First-principles data

GdBiFe₂O₆ (Pmc2₁) | PBE+U | net magnetic moment μ 0.0 μ_B/atom
FeNbO₂S₂ (Pm), at 8 GPa | DFT-PBEsol | density of states within about 0.2 eV of the Fermi energy 0.459 states/eV per atom | spin polarization around the Fermi energy 13.39 % | highest spin magnetic moment among all atomic sites 0.489 Bohr magnetons
TaMoS₂Se₂ (P6̄m2), +1.5% (0001) biaxial strain | DFT (LDA) | calculated energy gap 0.0 eV
Ir₂NbVO₈ (Pmmm) | DFT-r2SCAN | density of states within about 0.4 eV of the Fermi energy 0.370 states/eV per atom | spin polarization around the Fermi energy 26.98 % | highest spin magnetic moment among all atomic sites 0.862 Bohr magnetons
lead difluoride (P4₁2₁2) | DFT (LDA) | V/N 16 Å3/atom [measured: PbF2 (Fm-3m): volume = 17.38 Å³/atom (diffraction)]
Fe4Co3Ni (P4/mmm) | DFT (LDA) | net magnetic moment μ 2.1 μ_B/atom
ScInAl₂N₄ (I4̄) | PET-OMAD-S (machine-learned potential) | single-crystal elastic constant C44 95.50 GPa | Poisson's ratio (Voigt–Reuss–Hill average) 0.324 | longitudinal wave speed cL in a polycrystal 7.485 km s⁻¹ | transverse elastic wave velocity in the polycrystal 3.818 km s⁻¹ | Debye temperature derived from elastic moduli 549.3 K
ordered Hg₃P₀.₅As₁.₅ (R3̄m) | SevenNet-0 (machine-learned potential) (remark: doubtful: it relaxed to a cell whose proportions differ from the given one's by over 8%) | lowest q = 0 optical phonon frequency ν_opt (minus sign if imaginary) -108.7 cm-1
cubic ruthenium(VIII) oxide, +2.4% (111) biaxial strain | rev-vdW-DF2 | calculated direct band gap 2.372 eV
silicon | WC | calculated energy gap 0.5 eV [measured: band gap = 1.12 eV (diamond structure)]
Sr₂HfZrO₆ (P4/mcc) | DFT-PBEsol | mass density 6.605 g cm⁻³ | mean NN distance 2.176 Å | cell parameter a 5.726 Å | c-axis length 8.297 Å
BiSb₃Se₆, nanosheet | DFT-PBEsol | conduction band minimum below the vacuum level 5.0 eV
Ta2NbN3 (Imm2), +2.4% biaxial strain in the (001) plane | DFT-PBE | density of states within about 0.4 eV of the Fermi energy 0.136 states/eV per atom
NaCd2 (Fd-3m) | DFT-PBEsol | mass density 5.758 g cm⁻³ | mean NN distance 3.103 Å | cell parameter a 8.300 Å | average of the 6 shortest interatomic distances from the Cd site 2.934 Å
ordered Sn₀.₅Ge₀.₅S (Pmn2₁) | GLLB-SC | direction-averaged hole mass mh (harmonic mean) 0.362 m₀
willemite-II silicon nitride (I4̄3d), uniaxial strain ∥ [001]: +2.4%, transverse dimensions constant | DFT-PBEsol (remark: doubtful) | direction-averaged hole mass mh (harmonic mean) 1.305 m₀
Ba₂NiCrO₆ (P4/mmm) | DFT-PBEsol | density of states within about 0.2 eV of the Fermi energy 0.644 states/eV per atom | spin polarization around the Fermi energy -54.60 % | highest spin magnetic moment among all atomic sites 0.690 Bohr magnetons
TiMoN₂ (P3̄m1) | MACE-MPA-0 (machine-learned potential) | bulk modulus 360 GPa
LuTlPI (R3m), under biaxial strain of -3.6% in the (0001) plane, other dimensions fixed | PBE+D3(BJ) | ΔE vs. the undeformed cell 22.78 meV atom⁻¹ | average in-plane stress (σxx + σyy)/2 (tensile > 0) -3.625 GPa
FePtNi2 (P-6m2), +1.2% uniaxial strain along [1-100] | DFT-PBE | V/N 13 Å3/atom
Cu₆ZnGe (P6̄m2), [0001] axis strained uniaxially by -1% | DFT-PBEsol | mean transverse strain ε_trans 0.276 %
ferroelectric CDP, -2.4% (001) biaxial strain | DFT-HSE06 | calculated energy gap 7.3 eV
ordered Si₀.₅Ge₀.₅ (Cm) | DFT-PBEsol | calculated energy gap 0.4 eV [measured: Si0.5Ge0.5 (alloy, amorphous): optical gap = 1.43 eV (film, hydrogenated a-Si,Ge:H, about 50 at.% Ge, magnetron sputtered, Tauc plot)]
gallium antimonide | PBE+D3(BJ) | V/N 29 Å3/atom